DFT results

L12 Rh3V, -0.75% [111] uniaxial strain | MACE-MPA-0 (machine-learned potential) | volume: 13.9 Å³ per atom [experiment: unstrained Rh3V (Pm-3m): volume = 13.55 Å³/atom (diffraction)]
MgK2H3F [Immm], (001) in-plane biaxial strain of -1% | r2SCAN meta-GGA | static dielectric constant: 6.7
Zn2Ru4HfGe [P4/mmm] | optB88-vdW | density of states within about 0.2 eV of the Fermi level: 0.975 states/eV per atom
ordered Ga0.25In0.75As [P-3m1], [1-100], [0001] shear strain component = +3% | CHGNet 0.3.0 (machine-learned potential) (remark: without LO-TO splitting) | highest zone-center phonon frequency: 121 cm⁻¹
HfTaGaC [P-3m1] | r2SCAN meta-GGA | lattice constant a: 3.194 Å | lattice constant c: 13.71 Å | density: 12.10 g/cm³ | mean distance to the nearest neighbour: 2.371 Å | shortest distance from Hf to its first shell of neighbours: 2.239 Å | longest distance from Hf to its first shell of neighbours: 2.239 Å
BSe (boron monoselenide) [R-3m], (0001) in-plane biaxial strain of +1.6% | r2SCAN+D4 | energy relative to the unstrained cell: 7.091 meV/atom | mean in-plane stress, positive in tension: 4.300 GPa
CdNa3F6 [R3] | BEEF-vdW (remark: doubtful: the average over energy may be far from the value at the Fermi level itself, and can even change the other way) | density of states within about 0.2 eV of the Fermi level: 1.161 states/eV per atom
GeS2 [P42/nmc] | DFT-LDA | calculated smallest direct gap: 1.148 eV
LaCaAsS [R3m] | r2SCAN+D3(BJ) | formation energy: -2.12 eV per atom
Mg4NiRh [Cmmm], -3% biaxial strain in the (010) plane, other dimensions held | GGA-PBEsol | lowest optical phonon at the zone centre (negative if imaginary): 139.8 cm⁻¹
SnAlMg4 [P4/mmm] | rMS-RPBEl | density of states within about 0.2 eV of the Fermi level: 0.348 states/eV per atom
ordered Cd0.25Zn0.75Se [R3m] | DFT-LDA | calculated smallest direct gap: 0.722 eV [experiment: Cd0.25Zn0.75Se (alloy, F-43m): band gap = 2.46 eV (film, 15 K, photoluminescence)]
Al3Zn2Sc [P6/mmm] | r2SCAN-L | formation energy: -0.13 eV per atom
MgSc2Pd3 [P4/mmm], at 2.5 GPa | r2SCAN+SOC | volume: 16.8 Å³ per atom
Pb3TeSe8 [R-3m] | r2SCAN-L | density of states within about 0.4 eV of the Fermi level: 0.576 states/eV per atom
CdPd [Pnma] | r2SCAN meta-GGA | formation energy: -0.39 eV per atom
SnLiRbCl6 [P312], under 1 GPa | r2SCAN meta-GGA | change in volume: -5.776 %
Ta4NbW [C2/m] | GGA-PBEsol | longitudinal speed of sound in a polycrystal: 4.405 km/s | transverse speed of sound in a polycrystal: 2.095 km/s | elastic Debye temperature: 271.5 K
RhAsSe [P213], at 10 GPa | r2SCAN meta-GGA | volume: 16.7 Å³ per atom
Ga2MgGeO6 [R3], constrained to the MgGa2SnO6 lattice | r2SCAN meta-GGA | mean distance to the nearest neighbour: 1.954 Å | mean distance from the Ge site to its 6 nearest neighbours: 1.942 Å
Ni2AlMo3 [P3m1] | GGA-PBEsol | formation energy: 0.11 eV per atom
AlTi2C [R-3m], (11-20) in-plane biaxial strain of -1.5%, no out-of-plane cell relaxation | PET-OMat-S (machine-learned potential) | lowest optical phonon at the zone centre (negative if imaginary): 188.6 cm⁻¹
Sc2NO [R-3m] | GGA-PBEsol | density of states within about 0.2 eV of the Fermi level: 0.267 states/eV per atom | mean Fermi velocity: 6.780 10⁵ m/s | shear modulus (Hill average): 144.4 GPa | Young's modulus (Hill average): 349.3 GPa | elastic constant C11: 398.7 GPa | elastic constant C12: 100.7 GPa
AlGa2NP2 [Imm2], (001) in-plane biaxial strain of -1% | HSE06 hybrid DFT | calculated smallest direct gap: 1.093 eV